Simulation summary

Compound; Symmetry; System; Method; Remark; net magnetic moment μ [Bohr magnetons per atom]; observed
Ti3Ga; Fm-3m; -; r2SCAN meta-GGA; -; 0.57; -
AuVTe2; P-3m1; -; GGA-PBE; not the ground state; 0.00; -
trigonal Fe3Co4Ni2Si3; P-3m1; biaxially strained by +2% in the (0001) plane; RPBE; -; 1.20; -
rhombohedral CoNiCu2; R-3m; -; GGA-PBEsol; -; 0.43; -
trigonal Ni2Cu; P-3m1; -; GGA-PBEsol; -; 0.30; -
rhombohedral AgCrSe2; R3m; (0001) in-plane biaxial strain of +1%, no out-of-plane cell relaxation; PBE+U; -; 0.75; unstrained AgCrSe2 (hexagonal delafossite-type, polar R3m): saturation moment per atom = 0.7 μB (single crystal, in a saturating field, pulsed-field magnetization)
WReSe4; P-6m2; at 3 GPa; DFT-LDA; -; 0.00; -
monoclinic Mn2AsCl; Cm; cell parameters taken from Mn2PCl; GGA-PBEsol; -; 0.00; -
trigonal NbMo2ReS8; P3m1; -; rev-vdW-DF2; -; 0.03; -
trigonal Co2Pd; P-3m1; -0.75% uniaxial strain parallel to [0001]; DFT-LDA; -; 1.24; -
trigonal MnCr2CoGe2; P3m1; -; GGA-PBEsol; not the ground state; 0.70; -
ferrite (Fe); -; biaxially strained by +3% in the (001) plane; GGA-PBEsol; -; 2.23; unstrained Fe (Im-3m): saturation moment per atom = 2.22 μB (from saturation magnetisation)